DFT results

With PET-OMat-S (machine-learned potential), we obtain for Sr3Co2O6 [#139] a C44 of 49.48 GPa, a Hill-averaged Poisson ratio of 0.282, a vL (polycrystal) of 5.177 km/s, a transverse wave speed cT in a polycrystalline solid of 2.853 km/s and a ΘD (elastic) of 394.2 K.
With DFT-HSE06, we obtain for Fe2Co [#164] a magnetization M of 2.50 μB/atom.
Calculations on CuAl2PS2 [#119] with PET-OMat-S (machine-learned potential) yield a V/N of 19.4 Å^3/atom.
With DD-PBE0+SOC, we obtain for Be2Zn3CdSe2S2Te2 [P1] a calculated energy band gap of 2.36 eV.
Calculations on Mg3Se2Te [#119] with PET-OMat-S+D3(BJ) (machine-learned potential) yield a V/N of 28.1 Å^3/atom.
Calculations on CuGeAsSe [#160] with DFT-PBEsol yield a lowest zone-centre optic mode frequency (negative when imaginary) of 52.42 cm^-1.
With DFT-HSE06, we obtain for Lu3NbN4 [#65] a V/N of 12.4 Å^3/atom.
With DFT-PBEsol, we obtain for BaMgZrSe4 [#125] (+2.4% biaxial strain in the (001) plane) an ε(0) of 8.6.
With WC, we obtain for MgCu5 [#191] a V/N of 13.6 Å^3/atom.
Calculations on RbNaZnS2 [#15] (+3.6% shear strain between [010] and [100]) with DFT-PBEsol yield an ε(0) of 10.4.
With DFT-r2SCAN, we obtain for Cu2CdSnSTe3 [#8] (at 1 GPa) a V/N of 27.3 Å^3/atom.
Calculations on CuHg2GaS4 [I-4] with HLE16 yield a calculated direct gap Eg,dir of 1.056 eV.
Calculations on CaTiPt2Al [#119] with r2SCAN+SOC yield a calculated energy band gap of 0.00 eV.
Calculations on TiP2O6F2 [#164] (+1.5% biaxial strain in the (0001) plane) with optB88-vdW (remark: doubtful: it relaxed to a cell whose proportions differ from the given one's by over 8%) yield a V/N of 12.2 Å^3/atom.
With DFT-r2SCAN, we obtain for Mg6La4CuAg [#42] an average distance from Cu to its 11 nearest neighbors of 3.258 Å.
With DFT (LDA), we obtain for wurtzite aluminum antimonide (-1.5% biaxial strain in the (0001) plane) a V/N of 27.8 Å^3/atom. In the lab, unstrained AlSb (F-43m) shows a volume of 28.86 Å³/atom (diffraction).
With PET-OMAD-S (machine-learned potential), we obtain for Hg5S4Se [#82] a V/N of 26.0 Å^3/atom.
With WC, we obtain for Cu5Sn [#216] a V/N of 13.4 Å^3/atom.
Calculations on TaRu3Al2 [#65] with HSEsol yield a V/N of 13.7 Å^3/atom.
With Stillinger-Weber (force field), we obtain for Cd2HgZnTe4 [#160] a lowest zone-centre optic mode frequency (negative when imaginary) of 31.02 cm^-1.
With rVV10, we obtain for HfSe3 (hafnium triselenide) [#11] (-1.5% biaxial strain in the (001) plane) a lowest zone-centre optic mode frequency (negative when imaginary) of 39.70 cm^-1.
With DFT-PBEsol, we obtain for MgZr3N4 [I4/mmm] (remark: without LO-TO splitting) a highest Γ-point phonon frequency of 550 cm^-1.
With HISS, we obtain for Ba3FeBi2O9 [#164] a V/N of 14.5 Å^3/atom.
Calculations on MgHgS2 [#156] (+2.25% uniaxial strain along [1-100]) with DFT-HSE06 yield an average lateral strain of -0.796 %.
With HSEsol+SOC, we obtain for LiCu3TiTe4 [#215] (remark: without LO-TO splitting) a highest Γ-point phonon frequency of 317 cm^-1.
Calculations on Li3PS4 (lithium thiophosphate) [#215] with DD-r2SCANH yield a calculated energy band gap of 5.90 eV.
Calculations on Bi2Te5 [#12] with DFT (LDA) yield a formation energy from the elements of -0.01 eV/atom.
Calculations on In4PTe3 [#221] with DFT-HSE06 yield an electronic density of states near the Fermi level (within about 0.4 eV) of 0.279 states/eV per atom.
Calculations on ZnSc2In [#63] with PET-OMAD-S (machine-learned potential) yield a V/N of 19.9 Å^3/atom.
Calculations on Hg3PbS4 [P-43m] with PET-OMAD-S (machine-learned potential) yield a V/N of 27.5 Å^3/atom.
Calculations on Ba4Ra2As3I3 [P-1] with DFT-PBEsol yield a formation energy from the elements of -1.52 eV/atom.
Calculations on Li2Na2HfTe4 [#21] with PET-OMat-S (machine-learned potential) yield a formation energy from the elements of -0.77 eV/atom.